Compound  Symmetry  Theory  Remark  Result  lab value
Mg₄RhAg  #123  HSE12s  -  volume 18 A^3/atom  -
Hf₃Se₅Te  #156  r2SCAN+rVV10  -  DOS within ~0.2 eV of EF 0.135 states/eV per atom  -
BaCaPH  P63mc  PET-OMat-S+D3(BJ) (machine-learned potential)  -  formation energy per atom -0.9 eV/atom  -
Rb₂SeBr₄I₂  #12  HSE06  doubtful: it includes the strain energy of another functional's geometry  formation energy per atom -0.9 eV/atom  -
2H-Au  -  PET-OMat-S (machine-learned potential)  -  volume 18 A^3/atom  volume 17.77 Å³/atom (diffraction)
Ga₂AlBSb₄  #121  PBEsol  without LO-TO splitting  top zone-centre optical mode 523 cm^-1  -
Be₂Zn₃S₂Se₃  #160  PBEsol  -  electron band mass 0.19 m_0  -
Ti₂Ta₄CN₅  #156  rev-vdW-DF2  -  total magnetic moment per atom 0.1 Bohr magnetons per atom  -